We ran r2SCAN+rVV10 on ErAgAs2 (P4/nmm) and found that its V/N is 19.7 A^3/atom.

When Zn2GeSiN4 (P21) is calculated with r²SCAN, the V/N is 10.8 A^3/atom.

When Ca₃Al₃SbSi₂O₁₄ (P321) is calculated with r²SCAN, the V/N is 11.9 A^3/atom.

We ran r²SCAN on Er₃Cu₃Sb₄ (I4̄3d) and found that its V/N is 21.4 A^3/atom.

We ran r2SCAN+D4 on Zr₃TaSe₈ (P3̄m1) and found that its V/N is 25.0 A^3/atom.

We ran r²SCAN on Hf2Zr2Co2In5 (P2/m) and found that its V/N is 20.1 A^3/atom.

We ran r²SCAN on BeHf₆N₄ (Cmcm) and found that its V/N is 13.2 A^3/atom.

When MgRhGe (P4/nmm) is calculated with r²SCAN, the V/N is 16.9 A^3/atom.

When 3R-Pr₅Ni₁₉ is calculated with r²SCAN, the V/N is 14.4 A^3/atom.

We ran r2SCAN+rVV10 on Ag₂ZnGeSe₂S₂ (C2) and found that its V/N is 22.6 A^3/atom.

We ran r²SCAN on népouite (Ni₃Si₂O₅(OH)₄) (P31m) and found that its V/N is 9.8 A^3/atom.

We ran r²SCAN on CeRhAl (Pnma) and found that its V/N is 19.8 A^3/atom.

We ran HSE06 on Mg₃Nb₂O₈ (I4₁/a) and found that its V/N is 11.3 A^3/atom.

When TlAl₃₁N₃₂ (P4̄3m) is calculated with r²SCAN, the V/N is 10.6 A^3/atom.

We ran r²SCAN on Hg₃BeTe₄ (I4̄2m) and found that its V/N is 31.6 A^3/atom.

We ran r²SCAN on Sm3Rh2Ge3 (Cmcm) and found that its V/N is 20.9 A^3/atom.

When CsGaP (C2/m) is calculated with HSEsol, the V/N is 28.3 A^3/atom.

Experimentally, NaCN2H (Pbcm) has a volume of 11.86 Å³/atom (diffraction). We ran r2SCAN+rVV10 on NaCN₂H (Pbcm) and found that its V/N is 11.2 A^3/atom.

We ran r2SCAN+rVV10 on K₄BaI₆ (Cmcm) and found that its V/N is 43.6 A^3/atom.

We ran PBEsol on Y16Hf15AsO56 (R-3m) and found that its V/N is 12.7 A^3/atom.

When Na2TlGdCl6 (R-3) is calculated with r²SCAN, the V/N is 30.4 A^3/atom.

We ran rev-vdW-DF2 on YIn₂Se₄ (R3̄m) and found that its V/N is 29.6 A^3/atom.

We ran r2SCAN+rVV10 on KAlTe₂ (C2/c) and found that its V/N is 35.1 A^3/atom.

When Ba₃V₂O₇ (I4/mmm) is calculated with r2SCAN+U, the V/N is 14.0 A^3/atom.

We ran r²SCAN on LaLu15Zr16O56 (C2) and found that its V/N is 15.8 A^3/atom.

When Ru5Ir4 (I4/mmm) is calculated with r²SCAN, the V/N is 13.8 A^3/atom.

When Sr₁₀Fe₁₀O₂₇ (Pmm2) is calculated with r²SCAN, the V/N is 12.2 A^3/atom.

When Cu₃AsO₄ (I4̄2m) is calculated with r²SCAN, the V/N is 12.0 A^3/atom.

When CaPd₅Ge₂ (I4/mmm) is calculated with r²SCAN, the V/N is 16.2 A^3/atom.

When Ba5Nb5O17 (Immm) is calculated with PBEsol, the V/N is 14.3 A^3/atom.

We ran r2SCAN+rVV10 on HoBiS₃ (Pnma) and found that its V/N is 22.9 A^3/atom.

We ran r²SCAN on ordered Ta₀.₃₇₅Nb₀.₆₂₅ (P4/mmm) and found that its V/N is 18.0 A^3/atom.